Re3N in P-6m2 by DFT-r2SCAN => elastic shear modulus 221 GPa, Young modulus 564 GPa, Poisson's coefficient ν 0.27, ρ 19.5 g/cc, bulk modulus 414 GPa, AU 0.05 [expt.: bulk modulus 395 GPa (hexagonal, powder, experimental bulk modulus from cited work)]
Hf3Cu4Sn2 in P-62m by DFT-r2SCAN => elastic shear modulus 64.5 GPa, Young modulus 167 GPa, Poisson's coefficient ν 0.29, ρ 11 g/cc, bulk modulus 134 GPa, AU 0.27
Mg2Ru7O18 in P-1 by DFT-r2SCAN => elastic shear modulus 61.9 GPa, Young modulus 159 GPa, Poisson's coefficient ν 0.29, ρ 5.60 g/cc, bulk modulus 120 GPa, AU 1.6
Y2Mn3RuGe4 in P-4m2 by DFT-r2SCAN => elastic shear modulus 63.4 GPa, Young modulus 158 GPa, Poisson's coefficient ν 0.25, ρ 6.88 g/cc, bulk modulus 104 GPa, AU 0.03
garnet-type Ca3Rh2Ge3O12 by DFT-r2SCAN => elastic shear modulus 67.1 GPa, Young modulus 174 GPa, Poisson's coefficient ν 0.30, ρ 5.18 g/cc, bulk modulus 146 GPa, AU 0.10
Mn2PtTe6 in P-31m by r2SCAN+rVV10 => elastic shear modulus 18.3 GPa, Young modulus 47.2 GPa, Poisson's coefficient ν 0.29, ρ 7.56 g/cc, bulk modulus 34.4 GPa, AU 1.9
Cu2Se3O6 in P-1 by r2SCAN+rVV10 => elastic shear modulus 12.4 GPa, Young modulus 32.3 GPa, Poisson's coefficient ν 0.30, ρ 4.54 g/cc, bulk modulus 24.7 GPa, AU 2.6
YAgIn in P-6m2 by DFT-r2SCAN => elastic shear modulus 37.1 GPa, Young modulus 94.9 GPa, Poisson's coefficient ν 0.28, ρ 7.32 g/cc, bulk modulus 68.8 GPa, AU 0.27
C10H5FO3 in P-1 by r2SCAN+rVV10 => elastic shear modulus 7.2 GPa, Young modulus 18.9 GPa, Poisson's coefficient ν 0.30, ρ 1.74 g/cc, bulk modulus 14.2 GPa, AU 7.8
Zr4Al2S in C2/m by DFT-r2SCAN => elastic shear modulus 56.4 GPa, Young modulus 146 GPa, Poisson's coefficient ν 0.30, ρ 5.34 g/cc, bulk modulus 119 GPa, AU 3.0
La2AuGe3 in C2/m by DFT-r2SCAN => elastic shear modulus 49.4 GPa, Young modulus 123 GPa, Poisson's coefficient ν 0.25, ρ 8.02 g/cc, bulk modulus 78.7 GPa, AU 0.62
NaAgS2O3·H2O in Pc by DFT-r2SCAN => elastic shear modulus 11.7 GPa, Young modulus 31.4 GPa, Poisson's coefficient ν 0.34, ρ 3.19 g/cc, bulk modulus 32.4 GPa, AU 0.49
Sc2NiCuGa4 in Amm2 by DFT-r2SCAN => elastic shear modulus 72.5 GPa, Young modulus 180 GPa, Poisson's coefficient ν 0.24, ρ 6.57 g/cc, bulk modulus 114 GPa, AU 0.48
C15H15Cl5Cu5N3S3 in Cm by r2SCAN+rVV10 => elastic shear modulus 8.3 GPa, Young modulus 22.5 GPa, Poisson's coefficient ν 0.35, ρ 2.49 g/cc, bulk modulus 21.6 GPa, AU 3.1
Li3MnO4 (lithium manganate(V)) in Pmn21 by r2SCAN+U => elastic shear modulus 35.1 GPa, Young modulus 90.4 GPa, Poisson's coefficient ν 0.29, ρ 2.81 g/cc, bulk modulus 70.3 GPa, AU 0.03
TaPt in Pmma by DFT-r2SCAN => elastic shear modulus 113 GPa, Young modulus 297 GPa, Poisson's coefficient ν 0.31, ρ 19.2 g/cc, bulk modulus 263 GPa, AU 0.98